| Formula | Space group | Method | Remark | Highest Γ-point phonon frequency [1/cm] | experiment |
|---|---|---|---|---|---|
| orthorhombic TaO(AsO4) | P2_12_12_1 | DFT-r2SCAN | without LO-TO splitting | 1064 | - |
| Li7I8 | C2 | r²SCAN+D4 | without LO-TO splitting | 334 | - |
| Mg3MoAs2S2 | P63/mmc | DFT-r2SCAN | without LO-TO splitting | 411 | - |
| rhombohedral germanium telluride | - | r²SCAN+rVV10 | without LO-TO splitting | 150 | highest zone-centre phonon = 122 cm⁻¹ (rhombohedral, A1 mode, Raman) |
| rhombohedral Cu3SiSe3 | R-3 | r²SCANh | without LO-TO splitting | 482 | - |
| rhombohedral CdGa18P18S | R3 | r²SCANh | without LO-TO splitting | 402 | - |
| cubic indium germanate | Fd-3m | DFT-HSE06 | without LO-TO splitting | 829 | - |
| AgNbO3 | R3c | r²SCAN+rVV10 | without LO-TO splitting | 896 | - |
| cubic Na3(CN2)(N3) | Pm-3m | DFT-r2SCAN | without LO-TO splitting | 2111 | - |
| tetragonal Ba8HfTi7O24 | I4mm | DFT-HSE06 | without LO-TO splitting | 824 | - |
| orthorhombic sodium iron phosphate | Pna2_1 | r²SCAN+U | without LO-TO splitting | 1142 | - |
| ZrTi3O8 | P2/c | DFT-HSE06 | without LO-TO splitting | 847 | - |
| cubic Zr3Pt3Sb4 | I-43d | DFT-r2SCAN | without LO-TO splitting | 212 | - |
| NaCl-type calcium telluride | - | DFT-HSE06 | without LO-TO splitting | 155 | - |
| tetragonal Hf3SiO8 | I-42m | DFT-r2SCAN | without LO-TO splitting | 856 | - |
| β-BBO (BBO) | - | DFT-HSE06 | without LO-TO splitting | 1565 | - |
| tetragonal rhodium vanadate | P4_3 | r²SCAN+U | without LO-TO splitting | 804 | - |
| orthorhombic sodium niobate | Cmc2_1 | r²SCANh | without LO-TO splitting | 870 | - |
| NiNb2O6 | Pbcn | r²SCAN+U | without LO-TO splitting | 878 | highest zone-centre phonon = 882 cm⁻¹ (columbite, orthorhombic, powder, 300 K, micro-Raman) |
| orthorhombic AgScS2 | Pnma | r²SCANh | without LO-TO splitting | 363 | - |
| zincblende silicon carbide | - | DFT-r2SCAN | without LO-TO splitting | 799 | highest zone-centre phonon = 797.5 cm⁻¹ (3C (zinc blende), 292 K, FTIR reflectance) |
| MnVO3-II | - | r²SCAN+U | without LO-TO splitting | 740 | - |
| tetragonal Ba3Hf2O7 | I4/mmm | DFT-r2SCAN | without LO-TO splitting | 673 | - |
| orthorhombic lithium niobate | Pna2_1 | DFT-HSE06 | without LO-TO splitting | 925 | LiNbO3 (R-3): highest zone-centre phonon = 738 cm⁻¹ (powder, Raman scattering) |